With r2SCAN, we obtain for the (010) CoAgSn₂ surface (Pmn2₁) (13.8-Å-thick slab) (remark: doubtful: it includes the strain energy of another functional's geometry) a surface energy γ of 0.66 J m⁻².

Calculations on the (110) Mo surface (Im3̄m) (11.1-Å-thick slab) with r2SCAN yield a surface energy γ of 3.02 J m⁻². Experiment gives Mo (Im-3m) a mean surface energy of 3 J/m².

With PET-OMat-S (machine-learned potential), we obtain for the (112̄0) TaSi₂C₃ surface (P3m1) (9.5-Å-thick slab) a surface energy γ of 2.05 J m⁻².

With PBEsol, we obtain for the (100) SnHfO₄ surface (Cmmm) (13.5-Å-thick slab) a surface energy γ of 1.04 J m⁻².

With PBE, we obtain for the (010) Ta₂AsP surface (Imm2) (10.2-Å-thick slab) (remark: doubtful: it includes the strain energy of another functional's geometry) a surface energy γ of 2.62 J m⁻².

Calculations on the (110) NbP surface (I4₁md) (5.8-Å-thick slab) with LDA yield a surface energy γ of 2.63 J m⁻².

Calculations on the (100) TaWO₄ surface (Cmmm) (14.0-Å-thick slab) with PET-MAD-S 1.6 (machine-learned potential) yield a surface energy γ of 1.65 J m⁻².

With PBE, we obtain for the (100) surface of NbCoNiSi2 (I-4m2) (7.1 Å film) (remark: doubtful: it includes the strain energy of another functional's geometry) a surface energy γ of 2.44 J m⁻².

Calculations on the (112̄0) In₂GaSb₃ surface (P3m1) (4.5-Å-thick slab) with AM05 yield a surface energy γ of 0.34 J m⁻².

With MACE-MPA-0 (machine-learned potential), we obtain for the (010) NiSb₂ surface (Pnnm) (12.8-Å-thick slab) a surface energy γ of 0.60 J m⁻².

With PBE, we obtain for the (110) surface of B2 CoAl (Pm-3m) (10.0 Å film) a surface energy γ of 2.15 J m⁻².

Calculations on the (010) W₄Mo surface (Fmmm) (8.9-Å-thick slab) with EAM (force field) yield a surface energy γ of 2.49 J m⁻².